DFT results

Formula & Space group & Case & Theory & Remark & Result & experiment \\
\hline
BaGa4O7 & C2/c & gap: G0W0 & the Bethe-Salpeter equation (on r2SCAN's bands, from G0W0's gap) & - & calculated photon energy of the first bright exciton (counted from G0W0's gap) 4.58 eV & - \\
InCrO3 & #148 & - & r2SCAN+U+rVV10 & - & volume 11.1 Å³/atom & - \\
D022 TaAl3 & #139 & - & r²SCAN & - & density 6.95 g/cm³; energy above competing phases -119 meV/atom; cohesive energy 5.05 eV/atom; states at Fermi level 0.16 per eV per atom & density = 7.02 g/cm³ (298 K), cohesive energy = 4.79 eV per atom (DO22, derived from heat of formation) \\
DyScOS2 & #129 & - & r²SCAN & - & Debye mean of the sound speeds 3.11 km/s; highest sound speed in any direction 5.95 km/s; lowest sound speed in any direction 2.13 km/s; acoustic impedance of a polycrystal 27.2 MRayl; least lattice thermal conductivity at 300 K by Cahill's model 0.79 W/(m K) & - \\
KNa2Li2Bi4 & #123 & - & r2SCAN+rVV10 & - & density 6.48 g/cm³; energy above competing phases 32 meV/atom; cohesive energy 2.29 eV/atom; states at Fermi level 0.28 per eV per atom & - \\
Ra3SnS4 & #160 & - & r2SCAN+rVV10 & - & mean electron effective mass 0.61 m_e & - \\
Cr2Se3 & P63/mcm & - & r2SCAN+rVV10 & - & density 5.95 g/cm³; cohesive energy 3.89 eV/atom; states at Fermi level 0.125 per eV per atom & Cr2Se3 (M (monoclinic, I2/m), C2/m): density = 5.84 g/cm³ (X-ray density); Cr2Se3 (phase not stated): cohesive energy = 3.47 eV per atom (heats of formation) \\
HfSiS & #129 & - & r²SCAN & - & formation energy -1.26 eV/atom & - \\
Ga2AlN3 & Cmc21 & - & HSE06 & - & calculated least direct gap 4.02 eV; density 5.23 g/cm³; energy above competing phases 1 meV/atom & Ga2AlN3 (alloy, P63mc): band gap = 4.09 eV (film, photoluminescence peak) \\
orthorhombic ZnSiN2 & - & - & evGW0 & - & calculated band gap 5.47 eV & - \\
Cu2ZrCl6 & #8 & - & r2SCAN+rVV10 with independent particles and HSE06's gap & - & electronic permittivity by independent particles 4.11; Abbe number 13.9; spread of the onset of absorption between polarisations 0.05 eV; absorption coefficient at 589 nm 0.00 per μm & - \\
Zn2InTe2Cl3 & #5 & - & r²SCAN & - & density 4.04 g/cm³; energy above competing phases 38 meV/atom; cohesive energy 2.68 eV/atom & - \\
ScTc & Pm-3m & - & r²SCAN & - & density 6.92 g/cm³; energy above competing phases 242 meV/atom; cohesive energy 5.16 eV/atom; states at Fermi level 1.28 per eV per atom & - \\
LiLu2In & #225 & - & r²SCAN & - & formation energy -0.29 eV/atom & - \\
CaSi2H4I2 & #12 & - & r²SCAN & - & hole mass in the heaviest direction 21.9 mₑ; holes' distance to the next band at their edge 0.33 eV; electrons' least distance to the next band, among the states near their edge 0.45 eV; holes' least distance to the next band, among the states near their edge 0.25 eV; mean hole mass within the layers in r2SCAN 0.36 mₑ & - \\
Cs2VSbO6 & #11 & - & r²SCAN & - & formation energy -2.17 eV/atom & - \\
BaC4O4 & I4/mcm & - & r²SCAN & - & net magnetic moment 0.00 μB/atom & - \\
Cu3TiTe4 & #215 & - & r2SCAN+rVV10 & - & net magnetic moment 0.00 μB/atom & - \\
TaPt2 & #71 & element: Ta & r2SCAN+rVV10 & - & field gradient Vzz at Ta 4.62 10²¹ V/m²; asymmetry η of the gradient at Ta 0.78; quadrupole coupling of ¹⁸¹Ta 353.97 MHz; frequency of ¹⁸¹Ta's highest NQR line 70.94 MHz & - \\
B2 LuRh & - & - & r2SCAN+rVV10 & - & density 12.63 g/cm³; cohesive energy 6.23 eV/atom; states at Fermi level 0.31 per eV per atom & - \\
NaAg3Se2 & #164 & - & r²SCAN & - & formation energy -0.35 eV/atom & - \\
NaLaS2 & I41/amd & - & r²SCAN & - & share of the positive part of the expansion at 300 K that modes with a negative Grüneisen parameter cancel, by r2SCAN 1 % & - \\
Bi2(IO3)3(IO4) & P212121 & - & r²SCAN & without LO-TO splitting & highest zone-center phonon frequency 813 cm-1 & - \\
Ni2HgIn & #225 & - & a learned potential, quasi-harmonic to first order, on a structure that the potential relaxed and DFT didn't & - & mean linear thermal expansion at 300 K by a learned potential 16.6 10⁻⁶/K; mean linear thermal expansion from 300 to 1000 K by a learned potential 17.0 10⁻⁶/K; mean Grüneisen parameter at 300 K by a learned potential 2.53; thermal pressure coefficient at 300 K by a learned potential 6.79 MPa/K; thermal expansion along a at 300 K by a learned potential 16.6 10⁻⁶/K; thermal expansion along b at 300 K by a learned potential 16.6 10⁻⁶/K & - \\